| compound | symmetry | case | method | remark | average volume per atom [Å³ per atom] | experimental value |
|---|---|---|---|---|---|---|
| tetragonal Zn3AuPt4 | I4/mmm, tetragonal | - | DFT (PBEsol) | - | 15 | - |
| K2ZrTaN6 | P4/mmm | P4/mmm order with 67% unlike pairs | r²SCAN+SOC | - | 15 | - |
| Ba3Sr2CaO6 | C2 | - | MACE-MPA-0+D3(BJ) (machine-learned potential) | - | 19 | - |
| Co4Al3Ga | P4/mmm | at 10 GPa | SevenNet-0 (machine-learned potential) | - | 11 | - |
| Sc4P2SbAsO16 | Immm | -2.4% uniaxial strain along [010] | DFT (r2SCAN) | - | 10 | - |
| Pb2MgSTeSe | Cm | - | DFT (r2SCAN) | - | 28 | - |
| rhombohedral AlTi3Mn2S8 | R-3m, rhombohedral | - | hybrid DFT (HSE06) | - | 20 | - |
| Zr5SSe9 | P3m1 | at 3 GPa | PET-OMAD-S+D3(BJ) (machine-learned potential) | - | 21 | - |
| orthorhombic tantalum disilicide (TaSi2) | Pnma, orthorhombic | - | MS0 | - | 15 | TaSi2 (P6422): volume = 14.47 Å³/atom (diffraction) |
| YGaI2Cl2 | P-1 | - | rVV10 | - | 35 | - |
| D024 Pt3Ti | P6_3/mmc, hexagonal | - | PET-OMAD-S (machine-learned potential) | - | 15 | Pt3Ti (P-3m1): volume = 14.61 Å³/atom (diffraction) |
| rhombohedral Sn2Ca3GeF18 | R32, rhombohedral | - | DFT (r2SCAN) | - | 15 | - |
| trigonal Sb4S3Se2Te | P3m1, trigonal | +0.75% uniaxial strain along [1-100] | BEEF-vdW | - | 29 | - |
| ilmenite-type magnesium metagermanate | R-3, rhombohedral | - | rigid-ion Morse (force field) | - | 10 | volume = 9.67 Å³/atom (diffraction) |
| monoclinic BiAu6Ag2Sb | C2, monoclinic | - | DFT (PBEsol) | - | 19 | - |
| C7H7FO4 | P-1 | - | rVV10 | - | 9 | - |
| MnGe | P213 | -1% biaxial strain in the (111) plane | SevenNet-0 (machine-learned potential) | - | 13 | - |
| orthorhombic ZnMg2Te3 | Immm, orthorhombic | - | DFT (PBEsol) | - | 25 | - |
| rhombohedral In4NaI5 | R-3m, rhombohedral | - | r²SCAN+rVV10 | - | 39 | - |
| monoclinic Zn8Ag3 | C2/m, monoclinic | - | DFT (PBEsol) | - | 15 | - |
| orthorhombic Ca10SeSTe8 | C222, orthorhombic | - | PET-OMat-S (machine-learned potential) | doubtful: it relaxed to a cell whose proportions differ from the given one's by over 8% | 39 | - |
| trigonal LiAg8 | P-3m1, trigonal | -2.25% uniaxial strain along [0001] | CHGNet 0.3.0 (machine-learned potential) | - | 18 | - |
| Mn2Sn | P-62m | no spin | DFT (PBEsol) | - | 14 | Mn2Sn (P63/mmc): volume = 15.23 Å³/atom (diffraction) |
| orthorhombic FeMn2Ge3 | Cmmm, orthorhombic | - | DFT-LDA | - | 14 | - |
| trigonal In3Cu2Ag4Au3 | P3m1, trigonal | - | hybrid DFT (HSE06) | - | 18 | - |
| monoclinic FeCrSr4O6 | C2/m, monoclinic | -1.6% uniaxial strain along [001] | vdW-DF2 | doubtful | 15 | - |
| rhombohedral Al2In2P3Sb | R3m, rhombohedral | - | PET-OMat-S (machine-learned potential) | - | 25 | - |
| orthorhombic Ni5Mn3 | Cmmm, orthorhombic | +1% uniaxial strain along [010] | MEAM (force field) | doubtful: it relaxed to a cell whose proportions differ from the given one's by over 8% | 12 | - |
| YRh2GaSi | P4/nmm | - | MACE-MPA-0 (machine-learned potential) | - | 17 | - |
| monoclinic osmium tetroxide (OsO4) | C2/c, monoclinic | at 1.5 GPa | HSE06+D3 | - | 15 | OsO4 (C2) at ambient pressure: volume = 16.43 Å³/atom (diffraction) |
| orthorhombic Sn2SeTe | Pmn2_1, orthorhombic | - | r²SCAN+rVV10 | - | 30 | - |
| FeCu12In3 | P4/mmm | +4.5% uniaxial strain along [100] | SevenNet-l3i5 (machine-learned potential) | - | 14 | - |